HSE run on LiNbO3-type ZnSnO3 (R3c) finished: calculated bandgap = 3.14 eV; vs experimental value: band gap 3.4 eV
HSE run on Al5Ru3 (P4mm) finished: calculated bandgap = 0.00 eV
HSE run on bct Si (I4/mmm) finished: calculated bandgap = 0.77 eV; vs experimental value: Si (diamond cubic, Fd-3m): band gap 1.1 eV
HSEsol run on ZrSi7 (Fm-3m), on the lattice of ZrAl7 finished: calculated bandgap = 0.00 eV
HSE run on Zn2HgCd2Te5 (R3m) finished: calculated bandgap = 1.10 eV
optB86b-vdW run on PbSi7 (Cm) finished: calculated bandgap = 0.00 eV
TASK run on HgCd3STe3 (P3m1) finished: calculated bandgap = 0.92 eV
HISS run on CoTi2P (Amm2) finished: calculated bandgap = 0.00 eV
PBEsol+DMFT run on Sr2MnO4 (I4/mmm), +1.2% biaxial strain in the (100) plane (remark: not the ground state) finished: calculated bandgap = 1.38 eV
r²SCAN+D4+SOC run on MgI2 (R-3m) finished: calculated bandgap = 3.59 eV
HSE run on SnPt2Ti2Si (P-4m2) finished: calculated bandgap = 1.44 eV
HSE run on Mo6Ta (R-3m), biaxially strained by -2% in the (0001) plane finished: calculated bandgap = 0.00 eV